{"formula": "Ni", "sg": "Fm-3m", "case": "at 12 GPa", "experimental value": "Ni (Fm-3m): product of resistivity and mean free path = 18.3 10⁻¹⁶ Ω m² (film, 295 K, by Fuchs' model, Fuchs-Sondheimer fit of resistivity against thickness); Ni (Fm-3m) at ambient pressure: ordered moment = 0.62 μB (for Ni, neutron scattering), plasma energy = 4.88 eV (Drude fit by eye to infrared optical constants)", "xc": "PBE", "density of states N(E) averaged over approximately EF ± 0.2 eV [states/eV per atom]": 1.597, "avg. Fermi velocity vF [10⁵ m/s]": 2.893, "spin polarisation of the electronic states near the Fermi level [%]": -79.04, "largest on-site spin moment [Bohr magnetons]": 0.616, "direction-averaged Drude plasma frequency [eV]": 7.209, "ρ0λ averaged over transport directions [10⁻¹⁶ Ω m²]": 4.012}
{"formula": "LiCaMg2", "sg": "P4/mmm", "case": "+1.2% biaxial strain in the (001) plane", "xc": "PBE+D3(BJ)", "density of states N(E) averaged over approximately EF ± 0.2 eV [states/eV per atom]": 0.544, "E(ε) − E(0) [meV per atom]": 1.102, "average in-plane stress (tensile positive) [GPa]": 0.581}
{"formula": "MgIn", "sg": "P4/mmm", "case": "-2% biaxial strain in the (110) plane", "xc": "AM05", "density of states N(E) averaged over approximately EF ± 0.2 eV [states/eV per atom]": 0.383, "avg. Fermi velocity vF [10⁵ m/s]": 13.11, "average in-plane stress (tensile positive) [GPa]": -2.029}
{"formula": "CaBAs", "sg": "C2/m", "case": "-1.2% biaxial strain in the (001) plane", "xc": "r2SCAN", "density of states N(E) averaged over approximately EF ± 0.2 eV [states/eV per atom]": 0.702, "E(ε) − E(0) [meV per atom]": 1.857, "average in-plane stress (tensile positive) [GPa]": -1.072}
{"formula": "Ga2NP", "sg": "R3m, #160", "case": "-0.8% uniaxial strain along [0001]", "xc": "PBEsol", "density of states N(E) averaged over approximately EF ± 0.2 eV [states/eV per atom]": 0.074, "E(ε) − E(0) [meV per atom]": 0.709, "uniaxial normal stress (compression negative) [GPa]": -1.794}
{"formula": "PtMgO2", "sg": "R-3m, #166", "xc": "PW91", "remark": "doubtful", "density of states N(E) averaged over approximately EF ± 0.2 eV [states/eV per atom]": 0.832, "avg. Fermi velocity vF [10⁵ m/s]": 2.408}
{"formula": "TaNbMo6", "sg": "P4/mmm", "case": "on the lattice of TaNbCo6", "xc": "PW91", "density of states N(E) averaged over approximately EF ± 0.2 eV [states/eV per atom]": 0.817}
{"formula": "Fe2RhPd3Ni2", "sg": "Pmmm", "xc": "optB88-vdW", "density of states N(E) averaged over approximately EF ± 0.2 eV [states/eV per atom]": 0.764, "spin polarisation of the electronic states near the Fermi level [%]": -41.35, "largest on-site spin moment [Bohr magnetons]": 3.102}
{"formula": "CuInO2", "sg": "R3m, #160", "xc": "r2SCAN", "density of states N(E) averaged over approximately EF ± 0.2 eV [states/eV per atom]": 0.379, "avg. Fermi velocity vF [10⁵ m/s]": 1.835}
{"formula": "NiCu2Al", "sg": "P2/m, #10", "case": "+1% biaxial strain in the (001) plane, other dimensions held", "xc": "optB86b-vdW", "density of states N(E) averaged over approximately EF ± 0.2 eV [states/eV per atom]": 0.450, "avg. Fermi velocity vF [10⁵ m/s]": 5.351}
{"formula": "BaWSb2", "sg": "I4/mmm, #139", "xc": "PBEsol", "density of states N(E) averaged over approximately EF ± 0.2 eV [states/eV per atom]": 0.476}
{"formula": "BaSrFeBiO6", "sg": "F-43m", "case": "at 6 GPa", "xc": "PBEsol", "remark": "not the ground state; doubtful", "density of states N(E) averaged over approximately EF ± 0.2 eV [states/eV per atom]": 0.203, "spin polarisation of the electronic states near the Fermi level [%]": -82.35}
{"formula": "TaNiGeSi", "sg": "Pmn2_1, #31", "xc": "LAK", "density of states N(E) averaged over approximately EF ± 0.2 eV [states/eV per atom]": 0.620}
{"formula": "bcc Nb", "xc": "WC+SOC", "density of states N(E) averaged over approximately EF ± 0.2 eV [states/eV per atom]": 1.473, "avg. Fermi velocity vF [10⁵ m/s]": 5.728}
{"formula": "TaC", "sg": "P6_3/mmc, #194", "xc": "RPBE", "density of states N(E) averaged over approximately EF ± 0.2 eV [states/eV per atom]": 0.435}
{"formula": "antiperovskite Fe3RhN", "case": "+1% biaxial strain in the (001) plane", "xc": "PBE", "remark": "doubtful", "density of states N(E) averaged over approximately EF ± 0.2 eV [states/eV per atom]": 0.788, "spin polarisation of the electronic states near the Fermi level [%]": -55.77}
{"formula": "Nb3Sn", "sg": "Pm-3m, #221", "case": "-1.5% biaxial strain in the (111) plane, other dimensions held", "xc": "PBE", "density of states N(E) averaged over approximately EF ± 0.2 eV [states/eV per atom]": 0.999, "E(ε) − E(0) [meV per atom]": 11.28, "average in-plane stress (tensile positive) [GPa]": -6.061}
{"formula": "ZrRuSi", "sg": "P-62m", "xc": "PBEsol", "density of states N(E) averaged over approximately EF ± 0.2 eV [states/eV per atom]": 0.454}
{"formula": "CaC2-type LaC2", "case": "at 8 GPa", "xc": "revPBE+D3(BJ)", "density of states N(E) averaged over approximately EF ± 0.2 eV [states/eV per atom]": 0.318, "avg. Fermi velocity vF [10⁵ m/s]": 7.607}
{"formula": "RuPBr", "sg": "P-6m2, #187", "xc": "rVV10", "density of states N(E) averaged over approximately EF ± 0.2 eV [states/eV per atom]": 0.668, "spin polarisation of the electronic states near the Fermi level [%]": -20.38, "largest on-site spin moment [Bohr magnetons]": 2.917}
{"formula": "Ta2NbN3", "sg": "Cm, #8", "case": "-2% biaxial strain in the (001) plane", "xc": "PBE", "density of states N(E) averaged over approximately EF ± 0.2 eV [states/eV per atom]": 0.049, "E(ε) − E(0) [meV per atom]": 20.25, "average in-plane stress (tensile positive) [GPa]": -15.29}
{"formula": "PdNi3Ge4", "sg": "Pm, #6", "case": "-0.75% uniaxial strain along [001]", "xc": "PBE", "density of states N(E) averaged over approximately EF ± 0.2 eV [states/eV per atom]": 0.324, "E(ε) − E(0) [meV per atom]": 0.264, "uniaxial normal stress (compression negative) [GPa]": -0.836}
{"formula": "PtMoSe4", "case": "2D sheet", "xc": "MS2", "density of states N(E) averaged over approximately EF ± 0.2 eV [states/eV per atom]": 0.799}
{"formula": "HgCuH2O2", "sg": "P-4m2, #115", "xc": "LDA", "density of states N(E) averaged over approximately EF ± 0.2 eV [states/eV per atom]": 0.183}